Calculated properties

With r²SCAN+rVV10, we obtain for Na2Y2ZrSe6 in C2/m an atomic volume of 26.3 A^3/atom. With DFT (r2SCAN), we obtain for Rh<sub>2</sub>NiSb in I4/mmm an atomic volume of 14.4 A^3/atom. Calculations on MgZrZnSn in Pmmm with DFT (r2SCAN) yield an atomic volume of 19.6 A^3/atom. With DFT (r2SCAN), we obtain for SrCaMg<sub>4</sub> in F-43m an atomic volume of 29.9 A^3/atom. With DFT (r2SCAN), we obtain for Hf<sub>5</sub>NbIn<sub>2</sub> in I4/mmm an atomic volume of 21.6 A^3/atom. With DFT (r2SCAN), we obtain for Zn<sub>2</sub>InGa<sub>9</sub> in I4<sub>1</sub>/amd an atomic volume of 18.7 A^3/atom. With r²SCAN+rVV10, we obtain for Cs<sub>3</sub>Ta<sub>2</sub>OCl<sub>10</sub> in I4/mmm an atomic volume of 30.3 A^3/atom. With r²SCAN+rVV10, we obtain for RbAg2SbSe4 in I-42m an atomic volume of 28.6 A^3/atom. With DFT (r2SCAN), we obtain for ZrTi3Sb2As2 in P3m1 an atomic volume of 19.9 A^3/atom. With DFT (r2SCAN), we obtain for Pd<sub>2</sub>Pt<sub>3</sub>Ga<sub>2</sub> in C2/m an atomic volume of 15.2 A^3/atom. Experiment gives C8H7CoN3OS2 (P-1) a volume of 12.69 Å³/atom (298 K, diffraction). Calculations on C<sub>8</sub>H<sub>7</sub>CoN<sub>3</sub>OS<sub>2</sub> in P-1 with r²SCAN+rVV10 yield an atomic volume of 11.8 A^3/atom. Calculations on Ce<sub>2</sub>Pb<sub>3</sub>Bi<sub>3</sub> in Pmmm with r²SCAN+rVV10 yield an atomic volume of 29.8 A^3/atom. Calculations on Hf<sub>2</sub>ZnIn in P4/mmm with DFT (r2SCAN) yield an atomic volume of 19.5 A^3/atom. With DFT (r2SCAN), we obtain for Mg<sub>3</sub>Ti<sub>2</sub>TaN<sub>6</sub> in C2/m an atomic volume of 10.0 A^3/atom. With DFT (r2SCAN), we obtain for Y<sub>2</sub>CrCoSi<sub>2</sub>C in Cm an atomic volume of 15.8 A^3/atom. Calculations on TlHg<sub>2</sub>Br<sub>5</sub> in Cmcm with r²SCAN+rVV10 yield an atomic volume of 31.8 A^3/atom.